Computed values

Al₂As₃Ga (#156), on the lattice of GaAl2P3
functional: PET-MAD-S 1.6 (machine-learned potential)
G_H: 41.07 GPa
polycrystalline Young's modulus (Hill): 109.7 GPa
elastic stiffness c11: 176.7 GPa
elastic stiffness c12: 83.17 GPa
elastic stiffness c13: 72.30 GPa
elastic stiffness c33: 187.8 GPa

Bi₃GeSbTe₇ (#156)
functional: LDA (VWN)
effective mass of electrons: 0.10 m_e

NiPdSi₂ (#31)
functional: PET-OMat-S (machine-learned potential)
G_H: 56.11 GPa
polycrystalline Young's modulus (Hill): 149.7 GPa

Zr2Ag (I4/mmm), -1% uniaxial strain along [100]
functional: PBE
DOS within ~0.2 eV of E_F: 0.661 states/eV per atom
mean Fermi speed: 4.007 10⁵ m/s
strain energy: 0.692 meV/atom
longitudinal stress in uniaxial tension (+) or compression (−): -0.847 GPa

GeN₂OSi (#8), -1.5% biaxial strain in the (001) plane
functional: CHGNet 0.3.0 (machine-learned potential)
cell volume per atom: 13 Å³ per atom

TiTaN2 (P3m1)
functional: PBEsol
cell volume per atom: 12 Å³ per atom

CaO₆SrZr₂ (#225)
functional: PBEsol
formation enthalpy: -3.3 eV/atom

InGa3N4 (Pm-3m)
functional: SevenNet-0 (machine-learned potential)
longitudinal acoustic velocity (polycrystalline average): 7.489 km/s
transverse elastic wave velocity in the polycrystal: 3.958 km/s
θ_D from elastic constants: 594.0 K

Mn₅Si₃ (#193), +2% uniaxial strain along [11-20]
functional: MACE-MPA-0 (machine-learned potential)
strain energy: 3.218 meV/atom
longitudinal stress in uniaxial tension (+) or compression (−): 4.186 GPa

Li₂MgPb (#225)
functional: rev-vdW-DF2
formation enthalpy: -0.3 eV/atom

ordered Cd₀.₇₅Hg₀.₂₅Se (#156)
functional: PET-OMAD-S (machine-learned potential)
min. optical phonon freq. at Γ (imag. as negative): 21.06 cm⁻¹

YTaO4 (P-4m2)
functional: PBE
remark: doubtful
effective mass of electrons: 0.69 m_e

MnS₂Zn (#8)
functional: RPBE
largest atomic spin magnetic moment: 4.040 μ_B

Föppl-structure LiO
functional: PBE0
calculated E_g^dir: 5.153 eV
measured: optical gap 3.0 eV (powder, 295 K, UV/Vis diffuse reflectance)

BiO₆RbRu₂ (#123)
functional: r2SCAN
DOS within ~0.2 eV of E_F: 0.416 states/eV per atom

ReMnPt4Ga2 (R-3m), at 1.5 GPa
functional: PBE
remark: doubtful: the cell may not be fully relaxed
largest atomic spin magnetic moment: 3.577 μ_B

D022-TiGa3 (I4/mmm), +0.8% biaxial strain in the (100) plane
functional: PET-OMat-S (machine-learned potential)
cell volume per atom: 16 Å³ per atom
measured: unstrained TiGa3 (I4/mmm): volume 15.75 Å³/atom (diffraction)

O₇Sn₅Zn₂ (#12)
functional: PBEsol
formation enthalpy: -1.1 eV/atom

H₂O₃Si₂ (#148), +2.4% uniaxial strain along [0001], other dimensions held
functional: r2SCAN
calculated E_g^dir: 7.048 eV

Ge₃Ni₃RuSi (#6), -2.4% biaxial strain in the (001) plane
functional: PBEsol
cell volume per atom: 13 Å³ per atom

ZrTe2, sheet, +3% biaxial strain in its plane
functional: LDA
min. optical phonon freq. at Γ (imag. as negative): 101.0 cm⁻¹

CuLiO (#139)
functional: MACE-MPA-0+D3(BJ) (machine-learned potential)
remark: without LO-TO splitting
top zone-centre optical mode: 619 cm⁻¹

Fe₂Ni₉Pd (#65)
functional: MACE-MPA-0 (machine-learned potential)
formation enthalpy: 0.0 eV/atom

NiSb₂Te₄, isolated sheet, +2% biaxial strain in its plane
functional: PBE
mean nearest-neighbour (NN) spacing: 2.885 Å
separation of the outermost nuclei along the surface normal: 10.29 Å
shortest bond length from Sb to its first coordination sphere: 2.990 Å
first-shell Sb bond distance (max.): 3.214 Å

GaNaSe₂ (#140)
functional: HSE06@PBE
calculated E_g: 2.4 eV

tetragonal GeO₂, +2.25% shear strain between [100] and [001]
functional: GW (G0W0@PBEsol)
calculated E_g^dir: 3.679 eV
measured: unstrained GeO2 (rutile, P42/mnm): band gap 4.68 eV (10 K, optical absorption)

Hg-1223 (Ba₂Ca₂Cu₃HgO₈), +1.5% biaxial strain in the (100) plane, other dimensions held
functional: PBE
DOS within ~0.4 eV of E_F: 0.150 states/eV per atom

B₄Mo (#71), +1% biaxial strain in the (001) plane
functional: PBEsol
DOS within ~0.2 eV of E_F: 0.086 states/eV per atom
strain energy: 3.320 meV/atom
direction-averaged in-plane stress σ_ip (positive for tension): 6.354 GPa

As₂GeK₂ (#72)
functional: PET-OMAD-S (machine-learned potential)
cell volume per atom: 30 Å³ per atom
measured: volume 30.58 Å³/atom (diffraction)

AgBiBr₆Cs₂ (#225), -2.4% biaxial strain in the (001) plane
functional: PBEsol
density ρ: 5.192 g/cm^3
mean nearest-neighbour (NN) spacing: 2.951 Å
shortest bond length from Cs to its first coordination sphere: 3.860 Å
first-shell Cs bond distance (max.): 3.947 Å
strain perpendicular to the (001) plane: 1.877 %

CoNiCu2 (Imm2), +3% uniaxial strain along [001], other dimensions held
functional: EAM (force field)
strain energy: 6.864 meV/atom
longitudinal stress in uniaxial tension (+) or compression (−): 5.973 GPa

γ-GaSe (#160)
functional: PBE+D3(BJ)
compression modulus: 31 GPa
measured: GaSe (P-6m2): bulk modulus 28.6 GPa (the Reuss average, which is a lower bound, from measured elastic constants)